Simulation summary

Calculations on InBP2 (R3m) with PBE+D3 yield a volume of 18.3 Å³ per atom.
Calculations on zinc-blende GeC (F-43m) (+2.4% uniaxial deformation along [111]) with r²SCAN yield a volume of 12.1 Å³ per atom.
Experimentally, YMg (Pm-3m) has a volume of 27.65 Å³/atom (diffraction). With PET-OMat-S (machine-learned potential), we obtain for B2 YMg a volume of 27.4 Å³ per atom.
Calculations on Zr2CoNiIn (Cmmm) ((001) plane strained biaxially by +1.5%) with PBEsol yield a volume of 16.8 Å³ per atom.
Calculations on GaAl6P7 (Cm) (-3% biaxial strain in the (010) plane) with r²SCAN yield a volume of 19.7 Å³ per atom.
Calculations on Y2ScAlO6 (P-6m2) (at a pressure of 9 GPa) with PBEsol yield a volume of 11.9 Å³ per atom.
With EAM (force field), we obtain for MgAl (P4/mmm) a volume of 18.9 Å³ per atom.
In the lab, unstrained BaTiO3 (P4mm) shows a volume of 12.86 Å³/atom (diffraction). With rigid-ion Morse (force field), we obtain for tetragonal BaTiO3 (P4mm) (-2.4% biaxial strain in the (001) plane) (remark: doubtful: it relaxed to a cell whose proportions differ from the given one's by over 8%) a volume of 12.6 Å³ per atom.
Calculations on ZrPt3Se8 (P2/m) with vdW-DF (remark: doubtful: it relaxed to a cell whose proportions differ from the given one's by over 8%) yield a volume of 26.1 Å³ per atom.
Calculations on Hf4TiC2N3 (R3m) (-0.75% uniaxial deformation along [0001]) with PBEsol yield a volume of 11.3 Å³ per atom.
With r²SCAN, we obtain for TiNF (F-43m) a volume of 9.8 Å³ per atom.
Measurements on CuAlO2 (P63/mmc) at ambient pressure find a volume of 9.99 Å³/atom (diffraction). With LDA, we obtain for 2H delafossite CuAlO2 (at a pressure of 8 GPa) a volume of 9.2 Å³ per atom.